Simulation summary

| Compound | Symmetry | Case | Functional | Remark | Atomic volume [Å^3/atom] | experiment |
|---|---|---|---|---|---|---|
| orthorhombic CoPd | No. 59 | ε_biax = -0.75% in the (010) plane | MEAM (force field) | doubtful: it relaxed to a cell whose proportions differ from the given one's by over 8% | 12.9 | - |
| PdIn | P-3m1 | - | r²SCAN | - | 19.6 | - |
| AgNbS3 | R3c | +1.2% uniaxial strain along [1-100] | GGA-PBEsol | - | 19.6 | - |
| hexagonal Ba3Mn2MoO9 | No. 194 | - | PBE+U | - | 13.9 | - |
| ScAlN2 | P3m1 | at 3 GPa | GGA-PBE | - | 12.3 | - |
| marcasite-type FeSe2 | Pnnm | +1% biaxial strain in the (010) plane | WC | - | 16.6 | unstrained FeSe2 (Pnnm): volume 16.58 Å³/atom (diffraction) |
| orthorhombic Nd2MnO4 | No. 69 | - | GGA-PBEsol | - | 12.6 | - |
| hexagonal RhCo | No. 187 | ε_biax = +0.5% in the (11-20) plane | rVV10 | - | 13.2 | - |
| alpha-Si3N4 | - | ε_biax = -0.5% in the (10-10) plane | GGA-PBEsol | - | 10.5 | unstrained Si3N4 (P31c): volume 10.49 Å³/atom (diffraction) |
| tetragonal ReMn5Pt2 | No. 123 | ε_biax = +3% in the (001) plane | SevenNet-l3i5 (machine-learned potential) | doubtful: it relaxed to a cell whose proportions differ from the given one's by over 8% | 13.6 | - |
| orthorhombic PdAg5Sn2 | No. 25 | ε_biax = +2% in the (100) plane | GGA-PBE | - | 19.2 | - |
| rhombohedral SrHgF3 | No. 161 | - | r²SCAN | - | 18.8 | - |
| HfSn3S2Se6 | P3m1 | +1.6% biaxial strain in the (0001) plane | SevenNet-l3i5+D3(BJ) (machine-learned potential) | - | 25.2 | - |
| TiMo | Cmmm | - | SevenNet-0 (machine-learned potential) | - | 16.1 | - |
| tetragonal Sr2LaNbO6 | No. 123 | - | r²SCAN | - | 16.1 | - |
| wurtzite ZnO | P63mc | - | r²SCAN | - | 11.8 | volume 11.90 Å³/atom (298 K, diffraction) |